DFT (r2SCAN) predicts that Ti6PtPd (space group Pm-3) has a volume of 15.9 A^3/atom.

DFT (PBEsol) gives silver(I) nitrate (AgNO3) (space group R-3c) a lowest q = 0 optical phonon frequency ν_opt (minus sign if imaginary) of 19.95 1/cm.

PBEsol+DMFT gives KCo2P2 (space group I4/mmm) a largest persistent d-electron local moment in the paramagnet of 0.106 Bohr magnetons, a largest instantaneous d-shell moment m_inst of 1.394 Bohr magnetons and a quasi-particle mass in units of the bare band mass of 1.218.

hybrid DFT (HSE06) predicts that InGa4P2Bi3 (space group I-4m2) has a computed E_g of 0.00 eV.

hybrid DFT (HSE06) gives potassium hexafluoropalladate(IV) (K2PdF6) (space group P-3m1) a volume of 15.3 A^3/atom. Experimentally, it has a volume of 14.68 Å³/atom (diffraction).

HISS predicts that HfPd6Cd (space group P4/mmm) (at the lattice parameters of HfPd6In) has a DOS within ~0.2 eV of E_F of 0.242 states/eV per atom.

WC+SOC predicts that MgLu3C (space group Pm-3m) has a DOS within ~0.2 eV of E_F of 1.208 states/eV per atom.

SCAN+rVV10 gives NaCl-type indium(III) arsenide a DOS within ~0.4 eV of E_F of 0.468 states/eV per atom.

DFT (PBEsol) gives CdV4GaC2 (space group P-6m2) a heat of formation of -0.49 eV per atom.

BLYP gives MgZn2SSe2 (space group Cmc21) a computed minimum direct band gap of 1.714 eV.

PBEsol+DMFT predicts that Ti4Zn (space group I4/mmm) has a largest persistent d-electron local moment in the paramagnet of 0.243 Bohr magnetons, a largest instantaneous d-shell moment m_inst of 1.718 Bohr magnetons and a quasi-particle mass in units of the bare band mass of 1.220.

HSE12s predicts that Mg2YPd3 (space group P4/mmm) has a DOS within ~0.2 eV of E_F of 0.360 states/eV per atom.